Task: estimate the r2SCAN meta-GGA result for Na₂SrGeS₄ (I-42m).
Answer: highest zone-centre vibration of the computed cell 385.4 cm⁻¹

Q: What does DFT (PBEsol) give for ThScAs₂ (P4/mmm)?
A: The highest zone-centre vibration of the computed cell is 227.2 cm⁻¹ and the energy of mixing from ThAs and ScAs in the Fm-3m structure is 101.5 meV/atom.

Task: estimate the PET-OMat-S (machine-learned potential) result for Ag₂P₂Te₃S₃ (Cm).
Answer: highest zone-centre vibration of the computed cell 522.8 cm⁻¹

Q: What does MACE-MPA-0 (machine-learned potential) give for SrCaBr₂Cl₂ (R3m)?
A: The highest zone-centre vibration of the computed cell is 167.5 cm⁻¹.

Q: What does MACE-MPA-0 (machine-learned potential) give for Mg₂SnP₂ (P-4m2)?
A: The highest zone-centre vibration of the computed cell is 250.7 cm⁻¹.

Task: estimate the SevenNet-l3i5 (machine-learned potential) result for Cu₈O₂SeS (F-43m).
Answer: highest zone-centre vibration of the computed cell 575.2 cm⁻¹

Q: What does SevenNet-l3i5 (machine-learned potential) give for K₂WBr₅Cl (I4mm)?
A: The highest zone-centre vibration of the computed cell is 285.3 cm⁻¹.

Task: estimate the DFT (PBEsol) result for chalcopyrite ZnGeP₂.
Answer: highest zone-centre vibration of the computed cell 389.8 cm⁻¹

Q: What does PBE+D3 give for AlGaP2 (P-4m2)?
A: The highest zone-centre vibration of the computed cell is 433.0 cm⁻¹ and the energy of mixing from AlP and GaP in the F-43m structure is 3.059 meV/atom.

Q: What does PET-OMat-S (machine-learned potential) give for HfZrVTiO₈ (Cmm2)?
A: The highest zone-centre vibration of the computed cell is 767.4 cm⁻¹ and the energy of mixing from HfZr2TiO8 and HfV2TiO8 in the Cmm2 structure is 19.20 meV/atom.

Q: What does r2SCAN meta-GGA give for KTl₂Li₃I₃Br₃ (Cm)?
A: The highest zone-centre vibration of the computed cell is 219.3 cm⁻¹.

Task: estimate the r2SCAN meta-GGA result for ordered Ta₀.₅Nb₀.₅Te₄ (P422) (remark: doubtful: the k-mesh, or the interpolation on it, may be too coarse).
Answer: highest zone-centre vibration of the computed cell 215.3 cm⁻¹

Task: estimate the PET-OMat-S (machine-learned potential) result for Hg₂Zn₃TeS₂Se₂ (Pm).
Answer: highest zone-centre vibration of the computed cell 292.6 cm⁻¹ and energy of mixing from Hg2Zn3S3Se2 and Hg2Zn3Te3Se2 in the R3m structure 13.27 meV/atom

Q: What does DFT (PBE) give for Ba₂TiSnO₆ (Fm-3m)?
A: The highest zone-centre vibration of the computed cell is 707.5 cm⁻¹.

Task: estimate the r2SCAN meta-GGA result for ilmenite-type CoTiO₃.
Answer: highest zone-centre vibration of the computed cell 679.6 cm⁻¹ and largest spin moment on one atom 2.530 μB
Experiment gives CoTiO3 (R-3) an ordered moment of 3.08 μB (ilmenite, for Co, 1.5 K, neutron powder diffraction).

Q: What does DFT (PBEsol) give for Sr2ZrSnO6 (P4/mmm)?
A: The highest zone-centre vibration of the computed cell is 808.5 cm⁻¹.

Task: estimate the SevenNet-l3i5 (machine-learned potential) result for TlAgAl2F8 (I4/mmm).
Answer: highest zone-centre vibration of the computed cell 667.7 cm⁻¹

Q: What does DFT (PBEsol) give for tetragonal BaTiO₃?
A: The highest zone-centre vibration of the computed cell is 759.5 cm⁻¹.

Q: What does r2SCAN meta-GGA give for K₄Pb₂P₂BrCl (Immm) (remark: doubtful: the k-mesh, or the interpolation on it, may be too coarse)?
A: The highest zone-centre vibration of the computed cell is 286.1 cm⁻¹.

Q: What does DFT (PBE) give for HfZr₂TiO₈ (Pmm2)?
A: The highest zone-centre vibration of the computed cell is 669.5 cm⁻¹.

Task: estimate the GFN1-xTB (tight binding) result for Si3Ge (P-4m2).
Answer: highest zone-centre vibration of the computed cell 435.4 cm⁻¹ and energy of mixing from Ge and Si in the Fd-3m structure -71.55 meV/atom

Q: What does DFT (PBE) give for NaSrPbLaTi4O12 (P-42m)?
A: The highest zone-centre vibration of the computed cell is 789.5 cm⁻¹ and the hole mass (harmonic mean over directions) is 1.011 m_e.

Task: estimate the DFT (PBE) result for Sn3PbSeS3 (P4/mmm).
Answer: highest zone-centre vibration of the computed cell 128.0 cm⁻¹

Task: estimate the DFT (PBEsol) result for Ti2GeO6 (C2).
Answer: highest zone-centre vibration of the computed cell 952.9 cm⁻¹ and energy of mixing from GeO2 and TiO2 in the P3121 structure 1.157 meV/atom

Task: estimate the MACE-MPA-0 (machine-learned potential) result for ordered InAs₀.₂₅P₀.₇₅ (P-43m).
Answer: highest zone-centre vibration of the computed cell 305.7 cm⁻¹ and energy of mixing from InAs and InP in the F-43m structure 0.392 meV/atom

Task: estimate the MACE-MPA-0 (machine-learned potential) result for Hf2SnGeSi2N8 (Pm).
Answer: highest zone-centre vibration of the computed cell 819.5 cm⁻¹

Task: estimate the DFT (PBE) result for ordered Sc₀.₅In₀.₅N (P4/mmm).
Answer: highest zone-centre vibration of the computed cell 492.9 cm⁻¹ and energy of mixing from ScN and InN in the Fm-3m structure 73.88 meV/atom

Q: What does PET-OMat-S+D3(BJ) (machine-learned potential) give for GeHf₄SnN₈ (Pm)?
A: The highest zone-centre vibration of the computed cell is 841.4 cm⁻¹.

Q: What does PBE+D3(BJ) give for Te₇Se₅ (P1)?
A: The highest zone-centre vibration of the computed cell is 180.1 cm⁻¹ and the energy of mixing from Te and Se in the P3121 structure is 2.441 meV/atom.

Task: estimate the SevenNet-l3i5 (machine-learned potential) result for an ultrathin sheet of GeS.
Answer: highest zone-centre vibration of the computed cell 272.9 cm⁻¹

Q: What does PET-OMat-S (machine-learned potential) give for Ag₂As₂S₃TeSe₂ (Cm)?
A: The highest zone-centre vibration of the computed cell is 381.2 cm⁻¹.

Q: What does DFT-LDA give for ordered Si₀.₂₅Ge₀.₇₅ (P-4m2)?
A: The highest zone-centre vibration of the computed cell is 399.4 cm⁻¹ and the energy of mixing from Ge and Si in the Fd-3m structure is 12.75 meV/atom.